WGe2 (space group I4/mmm), (001) surface, 12.4 Å film
functional: rVV10
mean density of states in a window of roughly ±0.2 eV centred on EF: 0.752 states/eV per atom

lanthanum gallium arsenide La6GaAs (space group P4/mmm, No. 123), germanium replacing arsenic, site fraction 1/4
functional: PBE
mean density of states in a window of roughly ±0.4 eV centred on EF: 1.190 states/eV per atom

L11 NiCu (10-10) (space group R-3m, No. 166), d_slab = 5.0 Å
functional: PBEsol
work function Φ: 4.87 eV

ZrSiO4 (110) (space group I4_1/amd, No. 141), d_slab = 4.7 Å
functional: PBEsol
theoretical band gap: 3.98 eV
experimental value: bulk ZrSiO4 (I41/amd): band gap 7.1 eV (estimate from synchrotron-excited luminescence spectra)

ordered WVS3.5Te0.5 (space group P3m1, No. 156)
functional: LDA
mean density of states in a window of roughly ±0.4 eV centred on EF: 0.459 states/eV per atom
maximum local spin moment: 0.000 μB
spin polarization near EF: -1.98 %

titanium tantalum silicide TiTaSi4 (space group C2/m, No. 12), (110) face, d_slab = 6.9 Å
functional: r2SCAN
remark: doubtful: it includes the strain energy of another functional's geometry
E_surf: 1.88 J m-2

Ba2SrPt3Sb3 (space group R32), (10-10) surface, 4.5 Å film
functional: PBEsol
E_surf: 0.63 J m-2

Nb (space group Im-3m)
functional: PBEsol
mean atomic volume: 17.4 Å^3/atom
experimental value: volume 18.07 Å³/atom (diffraction)

CuO (space group P63mc), (10-10) surface, 10.8 Å film
functional: MACE-MPA-0 (machine-learned potential)
E_surf: 0.49 J m-2

ordered In0.25Ga0.5Al0.25P (space group C2, No. 5)
functional: PBEsol
mean interatomic distance between indium and its 4 nearest neighbouring atoms: 2.515 Å
mean interatomic distance between gallium and its 4 nearest neighbouring atoms: 2.366 Å

AlGa3Te2Se2, sheet
functional: PBEsol
theoretical band gap: 1.41 eV

ordered Zr0.75Ti0.25N (space group Pm-3m, No. 221), neutral zirconium-on-titanium antisite defect, 32-atom supercell, referenced to the pure elements
functional: PBE
ΔEf: -0.40 eV

magnesium tin oxide MgSn2O3 (space group P2_1/m, No. 11), (010) face, d_slab = 6.0 Å
functional: PBE0@PBE
theoretical direct band gap: 2.770 eV

TaWMo intermetallic (space group Fmm2, No. 42), (100) face, d_slab = 7.9 Å
functional: LDA
work function Φ: 4.37 eV

γ-MoC (space group P-6m2), (11-20) surface, 10.2 Å film
functional: PBE
mean density of states in a window of roughly ±0.2 eV centred on EF: 0.454 states/eV per atom

In3AsSb2 (space group Imm2), (010) surface, 20.3 Å film
functional: revTPSS
theoretical band gap: 0.22 eV